| Formula | Symmetry | Case | Functional | Remark | Result | measured |
|---|---|---|---|---|---|---|
| cassiterite (O2Sn) | - | neutral oxygen self-interstitial (O_{i}), supercell of 24 atoms, under tin-rich conditions | PET-OMat-S+D3(BJ) (machine-learned potential) | - | energy of formation 4.9 eV | - |
| Al2AsInP2 | No. 156 | sulfur atom occupying a phosphorus lattice site (SP) (next to 4 Al), 1 of 8 replaced | DFT-PBEsol | - | lattice constant a 4.016 Å; c lattice constant 9.763 Å; mean distance between the dopant and its 4 nearest neighbours 2.461 Å; volume change per atom -0.390 % | - |
| Al10As12GaIn | No. 38 | - | SevenNet-l3i5 (machine-learned potential) | - | polycrystalline longitudinal sound velocity 5.166 km s⁻¹; transverse acoustic velocity vT in polycrystalline form 2.804 km s⁻¹; θD from elastic constants 322.4 K | - |
| c-AsB | - | tellurium atom occupying an arsenic lattice site (TeAs), 12.5% Te doping | DFT-PBEsol | - | calculated max. energy gap near EF 1.012 eV; calculated gap between the highest occupied and lowest unoccupied levels 0.000 eV | undoped AsB (zincblende, F-43m): band gap 1.83 eV (single crystal, UV-Vis transmission) |
| GePbSnTe4 | No. 160 | 2D slab, layer count 1 | DFT (LDA) | - | DOS within ~0.2 eV of EF 0.564 states/eV per atom | - |
| diamond cubic Si | No. 227 | (001) surface, slab thickness 21.7 Å, H-passivated | DFT-PBEsol | - | E_vac − E_CBM 4.1 eV | - |
| Nb | Im-3m | (311) surface, 5.0 Å film | PW91 | doubtful: it includes the strain energy of another functional's geometry | surface energy γ 2.4 J/m² | Nb (Im-3m): mean surface energy 2.1 J/m² (high temperature, printed temperature unit doubtful) |
| trigonal CTi2 | No. 166 | - | DFT-PBE | - | ΔEf -0.7 eV per atom | - |
| anti-ThCr2Si2-type BiLa2O2 | - | (100) surface, d_slab = 6.1 Å | SevenNet-l3i5 (machine-learned potential) | - | surface energy γ 0.7 J/m² | - |
| Hf5N8Nb3 | No. 10 | neutral niobium antisite on the hafnium site (NbHf) (site 2 of 3), 32 atoms/cell | DFT-PBE | - | avg. 1NN radial relaxation around the defect (+ outward, − inward) 0.024 Å; maximum host-atom displacement 0.144 Å | - |
| TiCoSi | P-62m | (10-10) surface, 20.6 Å film | DFT-PBE | - | DOS within ~0.2 eV of EF 0.839 states/eV per atom | - |
| NbAs2 | C2/m | (100) surface, 16.3 Å film | DFT-PBE | doubtful: it includes the strain energy of another functional's geometry | surface energy γ 1.4 J/m² | - |
| HgK2O2 | No. 139 | (100) surface, d_slab = 7.8 Å | DFT-PBEsol | - | E_vac − E_CBM 1.5 eV | - |
| NbS2Se2W | No. 6 | 2D slab, 2L | DFT (LDA) | - | DOS within ~0.2 eV of EF 0.433 states/eV per atom | - |
| Cu3Ti-type Cu3Sn | - | (100) surface, d_slab = 4.3 Å | DFT-PBEsol | - | surface energy γ 1.1 J/m² | - |
| BrHfN | No. 59 | 2D slab, 2L | PBE+D3(BJ) | - | E_vac − E_CBM 4.0 eV | - |
| CInZr2 MAX phase | - | germanium atom occupying an indium lattice site (GeIn), 1 of 8 replaced | DFT-r2SCAN | - | lattice constant a 3.360 Å; c lattice constant 14.88 Å; mean distance between the dopant and its 12 nearest neighbours 3.229 Å; volume change per atom -1.239 % | - |
| O4SnW | No. 109 | - | r2SCAN+D3(BJ) | - | DOS within ~0.4 eV of EF 0.500 states/eV per atom | - |
| CN2Ti3 | No. 12 | (100) surface, d_slab = 4.5 Å | DFT-PBEsol | - | surface energy γ 3.7 J/m² | - |
| Ga2SeTe | No. 156 | 2D slab, 4L | revPBE+D3(BJ) | - | effective mass of electrons 0.14 m0 | - |
| beta-NaFeO2-type GeN2Zn | - | (010) surface, d_slab = 9.6 Å | MACE-MPA-0 (machine-learned potential) | - | surface energy γ 1.6 J/m² | - |
| LiZn | No. 123 | neutral zinc vacancy (VZn), supercell of 32 atoms, under zinc-rich conditions | DFT-PBE | doubtful: it includes the strain energy of another functional's geometry | energy of formation 0.4 eV | - |
| Heusler Co2MnSi | - | (110) surface, d_slab = 7.8 Å | DFT-PBE | - | vacuum work function 4.8 eV | - |
| Cd2Zn3S5 | R3m | (11-20) surface, 5.9 Å film | DFT-PBEsol | - | average nearest-neighbor distance 2.312 Å; z_max − z_min of the slab's atomic positions 4.391 Å; shortest interatomic contact 2.246 Å | - |
| 1T-NbSe2 | - | - | DFT-PBE | - | DOS within ~0.2 eV of EF 0.549 states/eV per atom; average Fermi velocity 5.116 10⁵ m/s | - |
| rhombohedral S2W | - | 2D slab, layer count 1 | rev-vdW-DF2 | - | cleavage energy Ecl 0.4 J/m² | - |
| Be2CaGe2 | No. 129 | (100) surface, d_slab = 4.0 Å | PBE+D3(BJ) | doubtful: it includes the strain energy of another functional's geometry | surface energy γ 1.2 J/m² | - |
| C5Si4Ti | No. 160 | nitrogen atom occupying a carbon lattice site (NC) (site 2 of 5), 1 of 20 replaced | DFT-PBE | - | lattice constant a 3.129 Å; c lattice constant 38.91 Å; mean distance between the dopant and its 4 nearest neighbours 1.947 Å; volume change per atom -0.337 % | - |
| Fe | - | (0001) thin film, ≈10-Å-thick layer | DFT-PBE | doubtful | DOS within ~0.2 eV of EF 1.652 states/eV per atom | - |
| chalcopyrite CuGaSe2 | No. 122 | - | DFT (LDA) | - | ΔEf -0.5 eV per atom | formation enthalpy -316.6 kJ/mol |
| Mo2S2Se4W | No. 8 | 2D slab, layer count 1 | HSE06@PBE | - | E_vac − E_CBM 3.3 eV | - |
| Ge2BiSbTe5 | Cm | - | MACE-MPA-0 (machine-learned potential) | - | average volume per atom 33 Å³/atom | - |